First-principles data

crystal	space group	case	method	result	expt.
chalcopyrite SnZnAs2	-	-	HSE06 hybrid DFT	calculated smallest valence-to-conduction band gap at the same k-point 0.665 eV	band gap 0.7 eV (polycrystal, thermal gap from Arrhenius slope of high-temperature conductivity)
BiGaK2O4	#10	-	r2SCAN meta-GGA	formation energy from the elements -1.5 eV atom⁻¹	-
CuI	C2/m	-	optB88-vdW	lowest ω_opt(Γ) (< 0 if imaginary) -60.69 cm^-1	-
ordered In0.5Ga0.5P0.5Sb0.5	#25	-	AM05	calculated band gap 0.0 eV	-
Mg2C3	#12	+3% biaxial strain in the (100) plane, other dimensions held	DFT (PBEsol)	strain-induced change in total energy 13.35 meV per atom; mean biaxial stress (tension positive) 6.149 GPa	-
PNO2Br6	#12	-	HISS	calculated band gap 1.4 eV	-
antiperovskite SnY3C	-	on the lattice of Y3PbC	DFT-LDA	density of states within about 0.2 eV of the Fermi energy 0.420 states/eV per atom	-
ZnFe2Au	#123	-	DFT (PBEsol)	longitudinal wave speed cL in a polycrystal 4.755 km s⁻¹; polycrystalline transverse sound velocity 2.420 km s⁻¹; Debye characteristic temperature from elastic data 341.6 K	-